Formula; Symmetry; Case; Theory; Remark; Computed bandgap energy [eV]; observed
SrRhO3; I4/mcm, no. 140; -; HSE; -; 0.44; -
Rb2BiF6; P21/c; -; HSE; -; 1.51; -
Ba2V4Te3O18; C2/c; on the r2SCAN structure; G0W0 from PBE; -; 4.67; -
CaLa7Mn8O24; P4/mmm; -; r2SCAN+U; -; 0.00; -
BiCuO2; C2/m, no. 12; -; GW (G0W0 from r2SCAN); -; 2.09; -
Cs2AgBiCl6 double perovskite; Fm-3m, no. 225; on the r2SCAN+rVV10 structure; G0W0 from r2SCAN, plus r2SCAN's shift by spin-orbit coupling; -; 3.27; band gap = 2.77 eV (double perovskite)
Cu3NiO6; Cmmm; -; HSE; -; 0.00; -
BaCuScTe3; Cmcm, no. 63; -; GW (G0W0 from r2SCAN); -; 1.15; -
Ra2SrRuO6; Fm-3m, no. 225; -; HSE; -; 1.11; -
Sr3Cr2NbO9; P-3m1, no. 164; -; HSE; -; 1.30; -
Cu2HgGeSe2S2; C2, no. 5; -; GW (G0W0 from HSE06); -; 0.96; -
K2RuOs3O12; C2; -; HSE; -; 0.32; -
KSr3PtO6; R-3c; -; HSE; -; 0.60; -
delafossite CuFeO2; -; -; HSE; -; 1.85; band gap = 1.5 eV (delafossite)
Tl2Hg2NiCl8; C2/m, no. 12; -; HSE; -; 3.36; -
K3Cu3Th2S7; Cmcm; on the r2SCAN structure; G0W0 from r2SCAN; -; 2.67; optical gap = 2.49 eV (at an unstated temperature, by optical spectroscopy)
stannite-type CuZn2GaS4; -; -; GW (G0W0 from r2SCAN); -; 2.80; -
ordered Mg0.25Cd0.75O; P-43m, no. 215; -; GW (G0W0 from r2SCAN); -; 2.08; -
Ag3Sc(AsO4)2; C2/m, no. 12; -; GW (G0W0 from r2SCAN); -; 3.43; -
Cu3RuCl2F6; C2/m, no. 12; -; HSE; -; 0.23; -
La3CrN5; I4/mcm, no. 140; -; GW (G0W0 from r2SCAN); -; 1.05; -
half-Heusler TmNiBi; -; -; GW (G0W0 from HSE06); 4f levels left out; 0.48; -
Ca2La3N4; C2/m, no. 12; -; HSE; -; 0.52; -
Mg2NiO4; Imma, no. 74; -; GW (G0W0 from r2SCAN); -; 1.92; -